ThRhGe₃ (I4mm, no. 107) | r2SCAN | crystal density 9.46 g/cc | signed distance to the hull of all other phases (positive above) 26 meV/atom | cohesive energy 5.29 eV/atom | N(E_F) 0.29 per eV per atom
Lu₃InN₄ (Pm-3m, no. 221) | r2SCAN | crystal density 10.86 g/cc | signed distance to the hull of all other phases (positive above) 69 meV/atom | cohesive energy 5.79 eV/atom | N(E_F) 0.00 per eV per atom
Ag₃AsSe₃ (R3c, no. 161) | r²SCAN+rVV10 | cell volume per atom 22.9 Å3/atom [observed: volume = 23.06 Å³/atom (diffraction)]
Ti₃Os₂Cu₃ (P4/mmm, no. 123) | PBE | cell volume per atom 14.1 Å3/atom
PmRhIn₅ (P4/mmm, no. 123) | r2SCAN | cell volume per atom 23.3 Å3/atom
Bi₄CdSe₇ (P-3m1, no. 164) | optB86b-vdW | cell volume per atom 27.9 Å3/atom
EuScF₆ (Fm-3m, no. 225) | r2SCAN | formation energy per atom -4.06 eV/atom
RaAg2HgSb2 (P21/m) | r²SCAN+rVV10 | formation energy per atom -0.40 eV/atom